{"formula": "spinel Cr2CdO4", "xc": "revPBE", "lattice constant a [Å]": 8.737, "experiment": "a = 8.596 Å (cubic spinel, powder, 300 K, X-ray diffraction)"}
{"formula": "α-GeTe", "sg": "R3m", "xc": "r2SCAN+rVV10", "cohesive energy [eV per atom]": 3.33, "experiment": "cohesive energy 589 kJ/mol, or 3.05 eV per atom (heats of formation)"}
{"formula": "orthorhombic NiYSi3", "sg": "Cmmm, orthorhombic", "xc": "B3LYP", "Debye temperature [K]": 548, "experiment": "Debye temperature 466 K (orthorhombic Cmmm, single crystal, calorimetric, thermal relaxation calorimetry)"}
{"formula": "L12 SnPd3", "sg": "Pm-3m, cubic", "xc": "OFR2", "lattice constant a [Å]": 3.979, "experiment": "a = 3.975 Å"}
{"formula": "trigonal Pb5Ge3O11", "sg": "P3, trigonal", "xc": "r2SCAN+rVV10", "cohesive energy [eV per atom]": 4.71}
{"formula": "As2O5", "sg": "P212121", "xc": "revPBE", "energy of formation [eV/atom]": -0.89, "experiment": "formation enthalpy -221.1 kcal/mol (298 K)"}
{"formula": "CdSb", "sg": "Pbca", "case": "on the r2SCAN+rVV10 structure", "xc": "G0W0 from r2SCAN, plus r2SCAN's shift by spin-orbit coupling", "calculated band gap [eV]": 0.46, "experiment": "band gap 0.45 eV (298 K)"}
{"formula": "monoclinic TiBa2O4", "sg": "P2_1/c, monoclinic", "xc": "PET-MAD (a learned potential that was trained on r2SCAN), at its own relaxed structure and not DFT's", "volume [Å³/atom]": 17.8, "experiment": "volume 17.65 Å³/atom (diffraction)"}
{"formula": "tetragonal Ta2NiO6", "sg": "P4_2/mnm, tetragonal", "xc": "rVV10", "volume [Å³/atom]": 11.7, "experiment": "volume 11.33 Å³/atom (diffraction)"}
{"formula": "orthorhombic Ag2GeS3", "sg": "Cmc2_1, orthorhombic", "case": "r2SCAN-optimized structure", "xc": "r2SCANh", "calculated least direct gap [eV]": 1.74, "experiment": "smallest direct gap 2.13 eV (powder, UV-vis diffuse reflectance)"}
{"formula": "hexagonal Rh3Th7", "sg": "P6_3mc, hexagonal", "xc": "r2SCAN, corrected for spin-orbit coupling", "energy of formation [eV/atom]": -0.62, "experiment": "formation enthalpy -757.3 kJ/mol (hexagonal, 298 K)"}
{"formula": "monoclinic Ga3CuK2Se6", "sg": "C2/c, monoclinic", "case": "lattice parameters and atomic positions from r2SCAN+rVV10", "xc": "CAM-B3LYP", "calculated least direct gap [eV]": 4.96}